formula & space group & case & functional & remark & highest zone-center phonon frequency [cm-1] & observed \\
\hline
BaSr$_{5}$Mg$_{2}$Ag$_{4}$ & #139 & - & SevenNet-l3i5 (machine-learned potential) & without LO-TO splitting & 139 & - \\
Ga$_{5}$PSb$_{4}$ & #8 & - & PET-OMAD-S (machine-learned potential) & without LO-TO splitting & 331 & - \\
TaWSe$_{2}$Te$_{2}$ & #156 & - & r²SCAN+rVV10 & without LO-TO splitting & 268 & - \\
Hf$_{2}$FeCoAl$_{8}$ & #139 & - & DFT-r2SCAN & without LO-TO splitting & 432 & - \\
VS$_{2}$ & #186 & - & r²SCAN+D3(BJ) & doubtful; without LO-TO splitting & 410 & VS2 (P-3m1): highest zone-centre phonon 390 cm⁻¹ (powder, 5 K, far-infrared absorption in a CsI pellet) \\
La$_{5}$LiS$_{8}$ & #82 & - & DFT-r2SCAN & without LO-TO splitting & 289 & - \\
Ti$_{2}$PtPdSi$_{2}$ & #31 & - & MACE-MPA-0 (machine-learned potential) & without LO-TO splitting & 374 & - \\
CaSc$_{2}$SnO$_{6}$ & #146 & same cell size and shape as CaY$_{2}$SnO$_{6}$ & DFT-PBEsol & without LO-TO splitting & 560 & - \\
Pt$_{4}$S$_{7}$Te & #160 & same cell size and shape as Mo$_{4}$S$_{7}$Te & DFT-r2SCAN & without LO-TO splitting & 367 & - \\
InGaTe$_{3}$ & #36 & - & rVV10 & without LO-TO splitting & 209 & - \\
SiC & #44 & external pressure of 15 GPa & MEAM (force field) & without LO-TO splitting & 2190 & SiC (3-layer polytype, F-43m) at ambient pressure: highest zone-centre phonon 795 cm⁻¹ (Raman) \\
Cr3Si-type Ti$_{3}$Pt & - & external pressure of 4.5 GPa & MEAM (force field) & without LO-TO splitting & 385 & - \\
In$_{3}$GaSb$_{2}$As$_{6}$ & #156 & - & DFT-PBEsol & without LO-TO splitting & 233 & - \\
AlGaSb2O8 & P2 & +1% biaxial strain in the (001) plane, other dimensions held & DFT-r2SCAN & without LO-TO splitting & 770 & - \\
InAu$_{2}$ZnAl & #156 & - & DFT-HSE06 & without LO-TO splitting & 262 & - \\
TaV$_{2}$SiC$_{4}$ & #156 & external pressure of 4.5 GPa & PET-OMat-S (machine-learned potential) & without LO-TO splitting & 712 & - \\